First-principles data

Os2ThSi2 in #139, -1.5% [001] uniaxial strain by r2SCAN meta-GGA → mean atomic volume 17.3 Å³/atom
CaMg2Bi2 in P-3m1, -0.5% biaxial strain in the (0001) plane by PET-OMAD-S (machine-learned potential) → mean atomic volume 29.2 Å³/atom; vs experimental value: unstrained CaMg2Bi2 (P-3m1): volume 29.57 Å³/atom (173 K, diffraction)
W7Ru in #229 by GFN1-xTB (tight binding) → mean atomic volume 16.8 Å³/atom
ZrCdCSe in #156, +1% [0001] uniaxial strain by GGA-PBE → mean atomic volume 23.3 Å³/atom
OsNbLi2O6 in #146, ε_biax = -2.4% in the (0001) plane by GGA-PBE → mean atomic volume 10.3 Å³/atom
SnAl2CaO6 in #155, under 15 GPa pressure by r2SCAN meta-GGA → mean atomic volume 9.3 Å³/atom
W, ε_biax = +1% in the (001) plane by spline MEAM (force field) → mean atomic volume 16.4 Å³/atom; vs experimental value: unstrained W (Im-3m): volume 15.85 Å³/atom (298 K, diffraction)
SnZnAu2Se4 in #5 by PET-OMAD-S (machine-learned potential) → mean atomic volume 25.5 Å³/atom
Sn2MoNbS8 in #25 by PBE+D3(BJ) → mean atomic volume 20.4 Å³/atom
HfSi3O8 in #3 by GGA-PBE → mean atomic volume 8.9 Å³/atom
LaNaO2 in #166 by GGA-PBEsol → mean atomic volume 15.9 Å³/atom
Sn2GeSe6 in #162 by r²SCAN+D3(BJ) → mean atomic volume 25.3 Å³/atom